Calculated properties

r2SCAN run on trigonal Se finished: volume = 29.3 Å^3/atom; vs expt.: volume = 26.10 Å³/atom (diffraction)
AM05 run on Heusler Rh2MnSn [Fm-3m] finished: volume = 14.8 Å^3/atom; vs expt.: volume = 15.20 Å³/atom (diffraction)
optB88-vdW run on tolbachite (CuCl2) [C2/m] finished: volume = 21.9 Å^3/atom; vs expt.: volume = 21.92 Å³/atom (diffraction)
SCAN run on B1 CeN finished: volume = 16.2 Å^3/atom; vs expt.: volume = 15.73 Å³/atom (diffraction)